First-principles data

With r2SCAN, we obtain for a P substitutional on C (site 3 of 6) in HfSiC₂ [P3m1, no. 156] (x_P = 5.56%) a lattice constant a of 3.331 Å, a lattice constant c of 16.79 Å, a mean distance from the doped site to its 4 nearest neighbours of 2.355 Å and a change in volume per atom of 2.885 %.
Calculations on a Bi substitutional on Ge (site 4 of 5) in ordered Si₀.₅Ge₀.₅ [Cm, no. 8] (x_Bi = 4%) with PBEsol yield a lattice constant a of 13.07 Å, a lattice constant b of 3.934 Å, a lattice constant c of 9.631 Å, a mean distance from the doped site to its 4 nearest neighbours of 2.682 Å and a change in volume per atom of 1.246 %.
With PBEsol, we obtain for Ir₂NiSi₆ [C2/m, no. 12] a lattice constant a of 5.563 Å, a lattice constant b of 5.563 Å and a lattice constant c of 8.870 Å.
With PBE, we obtain for WTa₃O₈ [Cmmm, no. 65] a lattice constant a of 7.050 Å, a lattice constant b of 7.084 Å, a lattice constant c of 5.693 Å, a density of 9.983 g/cm³, a mean distance to the nearest neighbour of 2.017 Å and a shortest distance between two atoms of 1.995 Å.
Calculations on FePt₂Ni [P4/mmm, no. 123] with LDA (remark: not the ground state) yield a lattice constant a of 3.781 Å and a lattice constant c of 3.592 Å. As measured, it has a = 3.871, c = 3.635 Å (ferronickelplatinum).
With r2SCAN, we obtain for ordered Ta₀.₅Nb₀.₅N [P-6m2, no. 187] a lattice constant a of 2.960 Å and a lattice constant c of 5.603 Å.
With PBE, we obtain for B33 ZrNi [Cmcm, no. 63] a lattice constant a of 3.307 Å, a lattice constant b of 9.978 Å and a lattice constant c of 4.072 Å. In experiments on it, a = 3.262, b = 9.972, c = 4.103 Å (orthorhombic Cmcm, 300 K, powder XRD, on the paper's own axes).
With PBEsol, we obtain for GaAl₅As₆ [Pmm2, no. 25] a lattice constant a of 4.019 Å, a lattice constant b of 12.06 Å and a lattice constant c of 5.668 Å.
With PBE, we obtain for Li₂TaNbO₆ [Amm2, no. 38] a lattice constant a of 5.675 Å, a lattice constant b of 6.635 Å, a lattice constant c of 7.630 Å, a density of 4.436 g/cm³, a mean distance to the nearest neighbour of 1.912 Å and a mean distance from Li to its 4 nearest neighbours of 2.032 Å.
Calculations on NbWS₄ [P-6m2, no. 187] with PBE+D3(BJ) yield a lattice constant a of 3.223 Å and a lattice constant c of 11.99 Å.
Calculations on ordered Hf₀.₇₅Zr₀.₂₅O₂ [Amm2, no. 38] with PBE yield a lattice constant a of 3.598 Å, a lattice constant b of 7.193 Å and a lattice constant c of 10.48 Å.
Calculations on fcc Cu with PBE yield a lattice constant a of 3.635 Å. In experiments on it, a = 3.615 Å (polycrystal, electropolished, commercial-purity copper M1, X-ray diffraction).
With rev-vdW-DF2, we obtain for N substituting for O in H2NiO2 [P-3m1] (under +0.75% of biaxial strain in the (0001) plane, 16.7% N) a lattice constant a of 3.166 Å, a lattice constant c of 4.455 Å, a mean distance from the doped site to its nearest neighbour of 1.033 Å and a change in volume per atom of 0.875 %.
With PBEsol, we obtain for KMnFeAs2 [Cmme] a lattice constant a of 5.169 Å, a lattice constant b of 14.31 Å, a lattice constant c of 5.176 Å, a density of 5.200 g/cm³, a mean distance to the nearest neighbour of 2.548 Å and a mean distance from K to its 20 nearest neighbours of 3.668 Å.
With PBEsol, we obtain for a N substitutional on O (3-fold site) in MgV₂O₆ [C2/m, no. 12] (x_N = 16.7%) a lattice constant a of 10.10 Å, a lattice constant b of 3.445 Å, a lattice constant c of 7.135 Å, a mean distance from the doped site to its nearest neighbour of 1.740 Å and a change in volume per atom of 4.392 %.
Calculations on W substituting for Zr in ZrHfCN [R3m] (14.3% W) with PBE yield a lattice constant a of 3.252 Å, a lattice constant c of 15.98 Å, a mean distance from the doped site to its 6 nearest neighbours of 2.286 Å and a change in volume per atom of -1.418 %.